Calculated properties

compound; symmetry; case; method; remark; result; lab value
RhCo4Al5; P4/mmm; -; PET-OMat-S (machine-learned potential); -; bulk modulus B0 177 GPa; -
KRhSe2; R-3m; strontium-for-potassium substitution, sublattice concentration 1/7; r2SCAN; -; "unit cell dimension a 3.889 Å; unit-cell parameter c 20.80 Å; average distance from the dopant site to its 6 nearest neighbors 3.152 Å; relative variation of the volume per atom -0.782 %"; -
ScBiSe3; P21/m; -; WC; doubtful: it includes the strain energy of another functional's geometry; ΔHf -1.07 eV atom⁻¹; -
Sr2CdO3; Immm; -; r2SCAN; doubtful; direction-averaged hole mass mh (harmonic mean) 1.162 m0; -
RbIO3(1 1 0) slab; Pmn21; 10.9 Å thick layer; HSE06; -; calculated smallest direct gap 4.654 eV; bulk RbIO3 (R3m): optical gap = 4.0 eV (at an unstated temperature)
Li2PdI6; -; sodium-for-lithium substitution in a sheet, sublattice concentration 1/8; AM05; -; electron affinity 5.36 eV; -
YAgHfS4; Imma; -; HSE06; -; "calculated largest energy gap near the Fermi level 1.711 eV; calculated occupied-unoccupied gap 1.711 eV"; -
RbGeSbBr6(11-20) slab; P312; 10.8 Å thick layer; HSE06; -; VBM depth below vacuum 6.82 eV; -
LaLuTa2O8; P2; Sn substituting for Ta (site 2 of 2), 1 in 4; MS0; -; "net magnetic moment of the simulation cell (spin only) 1 Bohr magnetons; highest spin moment of any atom 0.336 Bohr magnetons"; -
HfTiZr2S8; C2; -; rev-vdW-DF2; -; "lowest photon energy hν with α ≥ 10 μm⁻¹ 1.342 eV; reflectivity at 589 nm 45.63 %; refractive index n (λ = 589 nm) 3.512; Im(ñ) at 589 nm 2.341; refractive index n (λ = 193 nm) 1.791; Im(ñ) at 193 nm 2.026"; -
RhTeBr; P3m1; -; PET-OMat-S+D3(BJ) (machine-learned potential); -; mean atomic volume 24.2 Å3/atom; -
MnNi5Se8; I-4m2; copper-for-nickel substitution (6-fold site), sublattice concentration 1/10; r2SCAN; doubtful; "electronic DOS in a window of about ±0.4 eV centered on the Fermi energy 0.536 states/eV per atom; electron spin polarization in an energy window around EF -31.21 %; net magnetic moment of the simulation cell (spin only) 3.992 Bohr magnetons; highest spin moment of any atom 3.836 Bohr magnetons"; -